Computed values

According to DFT-PBEsol, SrBaRhO4 in I4mm (on the lattice of SrPbRhO4) (remark: doubtful) has a net magnetization of 0.1 Bohr magnetons per atom.
At the rev-vdW-DF2 level, Ge3 O6 S1 in Cmcm (at 1 GPa) shows a mean atomic volume of 14 Å³/atom.
At the WC level, Ge3 Ni1 Pd5 in Amm2 shows an enthalpy of formation of -0.5 eV atom⁻¹.
At the LAK level, Au1 Cu2 In3 in P-3m1 shows a calculated energy gap of 0.0 eV.
At the DFT (LDA) level, Br1 Cl3 In4 in P4/mmm (remark: doubtful) shows an orientationally averaged effective hole mass (harmonic average) of 0.179 m0.
According to WC, Cd4SSeTe2 in P3m1 (-1.5% biaxial strain in the (0001) plane) has an E_strain of 4.183 meV per atom and a ⟨σ∥⟩ (tension positive) of -1.129 GPa.
At the DFT-PBEsol level, Hg7 Mg1 S6 Se2 in P3m1 shows an enthalpy of formation of -0.3 eV atom⁻¹.
At the HSE06@PBE level, Mg3 N8 W2 Zn3 in Pm (+3% biaxial strain in the (001) plane) shows a calculated direct gap Eg,dir of 4.379 eV.
According to RPBE, WAl2 in Fm-3m (on the lattice of TaAl2) (remark: doubtful) has an average DOS within approximately ±0.2 eV of the Fermi level of 1.206 states/eV per atom.
At the PBEsol0 level, Hf3ZrO8 in P-1 shows a calculated energy gap of 6.8 eV.
According to DFT (LDA), K4 P2 Zn1 in C2221 has an electron effective mass m* of 0.25 m0.
At the GFN1-xTB (tight binding) level, rock-salt germanium carbide in Fm-3m shows a mean atomic volume of 11 Å³/atom.
According to DFT-r2SCAN, 1T-niobium diselenide has an average DOS within approximately ±0.2 eV of the Fermi level of 0.617 states/eV per atom and an average Fermi velocity of 4.411 10⁵ m/s.
At the DFT-r2SCAN level, Nb1 O5 Ta1 in P1 shows an orientationally averaged effective hole mass (harmonic average) of 2.041 m0.
According to GLLB-SC, Ge1 Te4 Zr1 in Cmc21 (+2.25% shear strain between [100] and [001]) has a calculated energy gap of 0.6 eV. In experiments on unstrained Ge1 Te4 Zr1 (Cmc21), the band gap is 0.5 eV (photoresponse onset).
At the PET-OMat-S (machine-learned potential) level, Al2 C1 N1 Zr4 in P-3m1 shows an arithmetic mean of the Voigt and Reuss shear moduli of 82.48 GPa, a VRH-averaged elastic modulus E of 202.3 GPa, an elastic constant C11 of 232.1 GPa, an elastic constant C12 of 75.21 GPa, an elastic constant C13 of 67.07 GPa and an elastic constant C33 of 227.0 GPa.
According to PBE+U, Eu1 Ge1 Zn1 in P63/mmc has a mean atomic volume of 24 Å³/atom.
At the vdW-DF level, Li2 Mn3 O8 Sb1 in C2/m shows a net magnetization of 0.3 Bohr magnetons per atom.
According to WC, Cd5HgS6 in P3m1 has an electron effective mass m* of 0.08 m0.
According to DFT-r2SCAN, α-tin has a Vickers hardness (empirical model) of 3.846 GPa, an aggregate compressional wave velocity VP of 3.730 km s⁻¹, a polycrystalline transverse sound velocity of 2.138 km s⁻¹ and a Debye temperature (elastic) of 215.4 K. Measurements on it find a Debye temperature of 210 K (gray). Measurements on Sn (I41/amd) find a Vickers hardness of 5 kgf/mm² and a transverse speed of sound of 1670 m/s (298 K, rolled). Measurements on Sn (phase not stated) find a longitudinal speed of sound of 3.32 km/s (bulk (plate) velocity).
At the DFT-PBEsol level, C3 Hf2 N3 Zr4 in Cm shows an average DOS within approximately ±0.4 eV of the Fermi level of 0.253 states/eV per atom.
According to DFT-r2SCAN, Cd3HgTe4 in R3m has a mean atomic volume of 35 Å³/atom.
At the DFT-r2SCAN level, a sheet of Ta2PdS6 (+1.6% biaxial strain in its plane) shows an E_vac − EF of 5.6 eV.
According to PET-MAD-S 1.6+D3(BJ) (machine-learned potential), Mg3 O6 W1 in R-3 has a bulk modulus K of 146 GPa.
According to DFT-PBEsol, CaCoO2 in P4/mmm (+1% uniaxial strain along [100]) has a calculated energy gap of 0.0 eV.
According to MACE-MPA-0 (machine-learned potential), Cd3Al2SnO8 in Cm has a bulk modulus K of 141 GPa.
At the DFT-PBEsol level, Cd1 Hg1 S1 Se1 in R3m shows an enthalpy of formation of -0.4 eV atom⁻¹.
At the DFT (LDA) level, O6 Sr2 Ti1 Zr1 in I4/m (remark: doubtful: it includes the strain energy of another functional's geometry) shows an energy difference ΔE with respect to the Pmm2 phase of -38.02 meV per atom.
According to DFT-PBEsol, TiMoCSi in R3m has an enthalpy of formation of -0.5 eV atom⁻¹.
According to DFT-PBEsol, niobium phosphide in I41md (-3% uniaxial strain along [110], other dimensions held) has an E_strain of 21.92 meV per atom and a uniaxial stress σ (positive in tension) of -15.31 GPa.
At the PET-OMAD-S (machine-learned potential) level, antifluorite potassium telluride (at 1 GPa) shows a mean atomic volume of 41 Å³/atom. As measured, K2Te (Fm-3m) at ambient pressure has a volume of 45.15 Å³/atom (diffraction).
According to DFT-r2SCAN, NaCl-type tin selenide (remark: doubtful) has a Debye temperature (elastic) of 254.4 K. When SnSe (Pnma) is measured, the Debye temperature is 189 K (polycrystal, calorimetric, T^3 term of the low-temperature heat capacity).